{"compound": "Pd₆GeSi₂", "space_group": "P-6", "method": "PBEsol", "density of states within about 0.2 eV of the Fermi energy [states/eV per atom]": 0.209, "polycrystalline shear modulus in the Voigt-Reuss-Hill approximation [GPa]": 57.78, "E_Hill [GPa]": 157.4, "second-order elastic constant C11 [GPa]": 261.8, "second-order elastic constant C12 [GPa]": 163.7, "second-order elastic constant C13 [GPa]": 168.3}
{"compound": "copper(I) tetracyanoborate (CuBC₄N₄)", "space_group": "P-43m", "system": "(001) biaxial strain, ε = -0.8%", "method": "PBEsol", "static dielectric constant": 3}
{"compound": "barium metatantalate (BaTa₂O₆)", "space_group": "P-31m", "system": "(11-20) biaxial strain, ε = +3%", "method": "r2SCAN", "lowest optical phonon frequency at Γ (imaginary shown as negative) [1/cm]": 15.48, "average ε_∞": 3.636, "static refractive index n(0) averaged over directions": 1.907}
{"compound": "Cd₂SnSiBi₄", "space_group": "I-4", "method": "r2SCAN", "mean atomic volume [Å3/atom]": 36}
{"compound": "Ir₂VNbO₈", "space_group": "Immm", "method": "r2SCAN", "formation energy per atom [eV/atom]": -1.9}
{"compound": "scandium aluminate (ScAlO₃)", "space_group": "R3c", "measured": "ScAlO3 (Pnma): volume = 9.30 Å³/atom (283 K, diffraction)", "method": "PBEsol", "mean atomic volume [Å3/atom]": 10}
{"compound": "RbSe", "space_group": "Immm", "system": "on the lattice of KSe", "method": "mBEEF", "computed bandgap [eV]": 1.8}
{"compound": "Ru₃W", "space_group": "I4/mmm", "method": "r2SCAN", "computed bandgap [eV]": 0.0}